Calculated properties

monoclinic Fe2O(NO3)4 (C2/c, monoclinic), (11-1) surface / r²SCAN+U+rVV10 / E_surf 0.10 J/m2
NdBN3H3 (P63/m) / r²SCAN / modulus of elasticity in shear 27 GPa / elastic modulus (E) 69 GPa
rhombohedral BiNiO3 (R3c, rhombohedral) / r²SCAN+U / bulk elastic modulus 119 GPa
Chevrel-phase MgMo3Se4 (P-1, triclinic) / r²SCAN / magnetic moment 0.00 μ_B/atom
cubic K3BiS3 (P213, cubic) / r²SCAN+rVV10 / volumetric mass density 3.41 g/cc / energy relative to competing phases -62 meV per atom / E_coh 3.23 eV atom⁻¹
rhombohedral Cs2Ga7Te (R-3m, rhombohedral) / r²SCAN+rVV10 / bulk elastic modulus 25 GPa
orthorhombic HgCd2BeO4 (Pmn21, orthorhombic) / r²SCAN / bulk elastic modulus 123 GPa
triclinic ZnGa19Nb4PO40 (P1, triclinic) / r²SCAN / bulk elastic modulus 171 GPa
Hf7Al3B20 (P6/mmm) / PBEsol / magnetic moment 0.00 μ_B/atom
trigonal MnAlAs2 (P3m1, trigonal) / r²SCAN / largest site-resolved magnetic moment 3.99 μB / net magnetization 0.56 T / modulus of the electron spin polarization P(EF) 100 % / energy of the lowest non-ferromagnetic order relative to the ferromagnetic state 23 meV per magnetic atom
monoclinic HgIn15O24 (P2/c, monoclinic) / HSE06 / computed band gap 1.59 eV
cubic Ga32As7P24Cl (P-43m, cubic) / r²SCAN / volumetric mass density 4.39 g/cc / energy relative to competing phases 55 meV per atom / E_coh 3.49 eV atom⁻¹ / electronic density of states at the Fermi level N(EF) 0.09 per eV per atom
hexagonal Cs6AlSb3 (P63/mmc, hexagonal) / r²SCANh / cell volume per atom 45.8 Å^3/atom; vs experimental value: Cs6AlSb3 (P21/m): volume = 44.02 Å³/atom (diffraction)
cubic PtGeS (P213, cubic) / HSE06 / computed band gap 1.55 eV
1T-TiTe2 / r²SCAN+D4 / bulk elastic modulus 27 GPa; vs experimental value: bulk modulus = 28.6 GPa (1T, CdI2-type trigonal, powder, high-pressure synchrotron XRD)
orthorhombic LiTl3Ag2Mg2Hg2S10 (C222, orthorhombic), (401) surface / r²SCAN / E_surf 0.44 J/m2
kesterite Cu2MgSnSe4 / r²SCAN / magnetic moment 0.00 μ_B/atom
monoclinic IrSiTe (P21/c, monoclinic) / r²SCAN+rVV10 / bulk elastic modulus 149 GPa
CrVO4-type TiSiO4 / HSE06 / computed band gap 3.44 eV
triclinic Sr7Ag7CuHg(AsO4)8 (P1, triclinic) / r²SCANh / computed electronic band gap Eg with SOC included 1.60 eV / volumetric mass density 5.50 g/cc / energy relative to competing phases 52 meV per atom
rhombohedral MgIn4Te4 (R-3m, rhombohedral) / r²SCAN+rVV10 / volumetric mass density 6.10 g/cc / energy relative to competing phases 57 meV per atom / E_coh 2.96 eV atom⁻¹ / electronic density of states at the Fermi level N(EF) 0.26 per eV per atom
hexagonal Ba3SnO (P63/mmc, hexagonal), (21-31) surface / r²SCAN+rVV10 (remark: may be polar) / E_surf 0.72 J/m2
hexagonal RbAl6Si2F27 (P-6m2, hexagonal) / r²SCAN / volumetric mass density 2.45 g/cc / energy relative to competing phases 35 meV per atom / E_coh 5.21 eV atom⁻¹
tetragonal Ba2LuSi2O6F3 (P4/mmm, tetragonal) / HSE06 / computed band gap 5.78 eV